Computed values

According to LDA, carborundum (space group P3m1, no. 156) (-2% uniaxial strain along [1-100]) has an average volume per atom of 10.1 Å³/atom. Experimentally, unstrained SiC (R3m) has a volume of 10.35 Å³/atom (diffraction).
At the PET-OMAD-S (machine-learned potential) level, Be2SnSiP4 (space group I-4) shows a frequency of the lowest Γ-point optical mode (negative values denote imaginary frequencies) of 125.5 1/cm.
According to WC, Li2Ta2SeTe3 (space group P3m1) has a m$_e$* of 0.41 m_e.
At the WC level, copper aluminum sulfide (space group P4$_2$/m, no. 84) (remark: doubtful: it relaxed to a cell whose proportions differ from the given one's by over 8%) shows a bulk modulus K of 21 GPa. Experiment gives CuAlS2 (chalcopyrite, I-42d) a bulk modulus of 99 GPa.
At the HSE06 level, Sn$_6$Ge$_5$Si (space group P3m1, no. 156) (-2.4% biaxial strain in the (0001) plane) shows a calculated bandgap energy of 0.00 eV.
At the SevenNet-0 (machine-learned potential) level, SrTe$_3$ (space group P$\bar{4}$2$_1$m, no. 113) (at 2 GPa) (remark: doubtful) shows an average volume per atom of 31.8 Å³/atom.
At the MACE-MPA-0 (machine-learned potential) level, V$_2$Mn$_3$Au (space group P6$_3$/mmc, no. 194) (on the lattice of Nb2Mn3Au) shows an elastic constant C$_{44}$ of 24.41 GPa, a ν (Hill average) of 0.297, a speed of sound (longitudinal, polycrystalline) of 3.424 km s⁻¹, a transverse acoustic velocity v$_T$ in polycrystalline form of 1.838 km s⁻¹ and a Debye temperature derived from elastic moduli of 250.2 K.
At the HSE06 level, Ba$_2$RuN$_2$ (space group I4/mmm, no. 139) shows an average volume per atom of 22.6 Å³/atom.
At the r²SCAN+rVV10 level, MoWCoNi2Si4 (space group C2) (C2 order with 100% unlike pairs) shows an average volume per atom of 13.8 Å³/atom.
At the AM05 level, Au2AgCu2In (space group P-6m2) shows a density of electronic states g(E) within roughly 0.2 eV on either side of the Fermi level of 0.300 states/eV per atom.
At the SCAN+rVV10 level, Ca$_2$Ir$_2$Al (space group Immm, no. 71) (+1.5% uniaxial strain along [001], other dimensions held) shows a density of electronic states g(E) within roughly 0.2 eV on either side of the Fermi level of 0.468 states/eV per atom.
At the r2SCAN level, In3Se3S (space group R-3m) shows a bulk modulus K of 55 GPa.
At the PBEsol+DMFT level, Mg$_2$Zr$_2$Mn (space group I4/mmm, no. 139) (-2% uniaxial strain along [110]) shows a maximum long-time d-shell magnetic moment in the paramagnetic phase of 0.249 μ_B, a largest unscreened (instantaneous) d-shell local moment of 1.862 μ_B and a quasi-particle mass in units of the bare band mass of 1.109.
At the LDA level, elemental fluorine (space group R$\bar{3}$m, no. 166) (at 6 GPa) (remark: doubtful) shows a m$_h$* (harmonic average over directions) of 2.721 m_e.
According to r2SCAN, CdGePSb (space group Pc, no. 7) (P1 order with 50% unlike pairs) has a calculated density of 5.214 g/cm³, a nearest-neighbor distance averaged over all atoms of 2.485 angstrom, a cell parameter a of 7.238 angstrom, a lattice constant b of 8.603 angstrom, a length of lattice vector c of 7.207 angstrom and a β (conventional cell) of 106.5 deg.
According to PBEsol, KCNTe (space group Pbcm, no. 57) has a total (electronic + ionic) dielectric constant of 7.6.
At the LDA level, lead(II) selenide (space group Pm$\bar{3}$m, no. 221) (at 4 GPa) shows an average volume per atom of 23.2 Å³/atom. Experiment gives PbSe (Fm-3m) at ambient pressure a volume of 28.67 Å³/atom (298 K, diffraction).
According to HSE03, UCu$_2$P$_2$O$_{10}$ (space group C2/m, no. 12) (+3% biaxial strain in the (010) plane) has a calculated bandgap energy of 3.47 eV.
According to HSE06+D3, SbSe$_2$ (space group C2/m, no. 12) (on the lattice of AsSe2) (remark: doubtful: the cell's symmetry or starting geometry may have kept it from a lower structure) has a calculated bandgap energy of 0.88 eV.
According to PBEsol, CaCdCu4O6 (space group Pmm2) (+1% biaxial strain in the (001) plane) has a reflectance R at λ = 589 nm of 26.42 %, an index of refraction at 589 nm of 1.889, an absorption index k at 589 nm of 1.387, an index of refraction at 193 nm of 1.759 and an absorption index k at 193 nm of 1.075.
According to r2SCAN, La$_2$HfRh$_4$Si$_3$ (space group P$\bar{4}$m2, no. 115) has an average volume per atom of 18.4 Å³/atom.
According to GLLB-SC, C$_{18}$H$_{16}$N$_4$O$_2$ (space group P$\bar{1}$, no. 2) (at 4 GPa) has a m$_h$* (harmonic average over directions) of 3.304 m_e.
At the PBEsol level, Zr4N3 (space group Cmmm) (on the lattice of Ti4N3) shows a density of electronic states g(E) within roughly 0.2 eV on either side of the Fermi level of 0.379 states/eV per atom.
At the WC level, Rh$_3$Ga (space group Fm$\bar{3}$m, no. 225) (remark: doubtful) shows a frequency of the lowest Γ-point optical mode (negative values denote imaginary frequencies) of 84.37 1/cm.